Measurements on unstrained Ti4AlN3 (P63/mmc) find a volume of 11.33 Å³/atom (diffraction). According to GFN1-xTB (tight binding), Ti4AlN3 (space group P63/mmc) (+1.5% uniaxial strain along [0001]) has a volume per atom of 10.3 Å3/atom.
Measurements on unstrained SrNbO3 (Pnma) find a volume of 13.07 Å³/atom (diffraction). At the PET-OMAD-S (machine-learned potential) level, cubic SrNbO3 (+1.6% uniaxial strain along [111]) shows a volume per atom of 13.0 Å3/atom.
Experimentally, Nb3In (Pm-3n) has a volume of 18.64 Å³/atom (diffraction). At the PBEsol level, beta-W-type Nb3In shows a volume per atom of 18.2 Å3/atom.
According to PET-OMAD-S (machine-learned potential), orthorhombic HfTa2C3 (space group Immm) has a volume per atom of 11.3 Å3/atom.
According to r²SCAN+rVV10, tetragonal Mn6PtNiN2 (space group P4/mmm) (+1.2% biaxial strain in the (001) plane) has a volume per atom of 10.3 Å3/atom.
At the MACE-MPA-0 (machine-learned potential) level, orthorhombic Fe3CoPd4Ni4 (space group Pmm2) (+0.8% biaxial strain in the (001) plane) shows a volume per atom of 13.0 Å3/atom.
As measured, unstrained Cu (Fm-3m) has a volume of 11.81 Å³/atom (diffraction). At the r²SCAN level, 4H-Cu (space group P63/mmc) (+1.5% uniaxial strain along [11-20]) shows a volume per atom of 11.5 Å3/atom.
At the CHGNet 0.3.0 (machine-learned potential) level, tetragonal Fe5Co4Pd (space group P4/mmm) shows a volume per atom of 11.8 Å3/atom.
According to PBE+D3(BJ), trigonal NbWMo2Se8 (space group P3m1) has a volume per atom of 20.0 Å3/atom.
At the Stillinger-Weber (force field) level, CdHgS2 (space group R3m) (-1.2% biaxial strain in the (0001) plane) shows a volume per atom of 24.6 Å3/atom.
Measurements on unstrained SiSe2 (Ibam) find a volume of 28.28 Å³/atom (diffraction). According to CHGNet 0.3.0+D3(BJ) (machine-learned potential), orthorhombic silicon diselenide (space group Ibam) (-1.5% biaxial strain in the (001) plane) has a volume per atom of 25.3 Å3/atom.
At the PBE level, tetragonal IrNiAs (space group P4/nmm) shows a volume per atom of 13.8 Å3/atom.
Experiment gives NaS (R-3m) at ambient pressure a volume of 26.23 Å³/atom (diffraction). At the PBE level, NaS (space group P-62m) (at 6 GPa) shows a volume per atom of 19.6 Å3/atom.
Experimentally, unstrained CuBr (F-43m) has a volume of 23.03 Å³/atom (diffraction). According to GFN1-xTB (tight binding), gamma-copper(I) bromide (space group F-43m) (+1% biaxial strain in the (001) plane) has a volume per atom of 24.6 Å3/atom.
At the MACE-MPA-0 (machine-learned potential) level, MgZnO2 (space group P3m1) shows a volume per atom of 12.3 Å3/atom.
At the PET-OMat-S (machine-learned potential) level, Zn2GeSiN4 (space group Pc) (-1% uniaxial strain along [001]) shows a volume per atom of 11.1 Å3/atom.
At the PBE+D3(BJ) level, tetragonal Zr2Pd3AlCl2 (space group I-4m2) (at 1 GPa) shows a volume per atom of 19.5 Å3/atom.
When unstrained Ba2Mn2Sb2O (P63/mmc) is measured, the volume is 27.50 Å³/atom (diffraction). According to PET-OMat-S (machine-learned potential), hexagonal Ba2Mn2Sb2O (space group P6_3/mmc) (-1% uniaxial strain along [0001]) has a volume per atom of 29.0 Å3/atom.
At the GFN1-xTB (tight binding) level, InGa3Al2P6 (space group P-4m2) (-3% biaxial strain in the (110) plane) shows a volume per atom of 21.9 Å3/atom.
At the GFN1-xTB (tight binding) level, rhombohedral Ga3AlP4 (space group R3m) (+1.2% biaxial strain in the (0001) plane) shows a volume per atom of 22.6 Å3/atom.
According to SevenNet-l3i5+D3(BJ) (machine-learned potential), rhombohedral LiSbO2 (space group R-3m) has a volume per atom of 12.1 Å3/atom.
At the PBE level, Pb2ZrTiO6 (space group P4mm) shows a volume per atom of 14.2 Å3/atom.
At the PBE level, Sn3Si4Ge7 (space group R3m) (+1.5% biaxial strain in the (0001) plane) shows a volume per atom of 25.8 Å3/atom.
As measured, Ir (Fm-3m) has a volume of 14.15 Å³/atom (diffraction). According to GFN1-xTB (tight binding), fcc iridium (space group Fm-3m) has a volume per atom of 15.2 Å3/atom.
When LiI (Fm-3m) is measured, the volume is 27.00 Å³/atom (diffraction). At the PBE level, hexagonal LiI (lithium iodide) (space group P6_3/mmc) shows a volume per atom of 27.1 Å3/atom.
According to rev-vdW-DF2, orthorhombic WMo3Se8 (space group Pmm2) (-0.75% biaxial strain in the (010) plane) has a volume per atom of 20.3 Å3/atom.
According to MACE-MPA-0+D3(BJ) (machine-learned potential), CuAu-ordered GaAlN2 (+1% biaxial strain in the (001) plane) has a volume per atom of 11.0 Å3/atom.
Experimentally, unstrained NaNO3 (R-3c) has a volume of 12.69 Å³/atom (diffraction). At the PBE level, nitratine (sodium nitrate) (+1.5% biaxial strain in the (0001) plane) shows a volume per atom of 13.4 Å3/atom.
Experimentally, Co (Fm-3m) has a volume of 11.13 Å³/atom (diffraction). At the PBE level, Co (space group Im-3m) shows a volume per atom of 11.1 Å3/atom.
At the PET-OMat-S (machine-learned potential) level, HfWO4 (space group Pmn21) (-1.2% biaxial strain in the (001) plane) (remark: doubtful: it relaxed to a cell whose proportions differ from the given one's by over 8%) shows a volume per atom of 12.4 Å3/atom.
At the PBEsol level, orthorhombic Au4AgIn2Sn (space group Pmm2) shows a volume per atom of 20.0 Å3/atom.
Measurements on MgAu (Pm-3m) at ambient pressure find a volume of 17.48 Å³/atom (diffraction). According to PBE, B2 MgAu (space group Pm-3m) (at 4 GPa) has a volume per atom of 17.3 Å3/atom.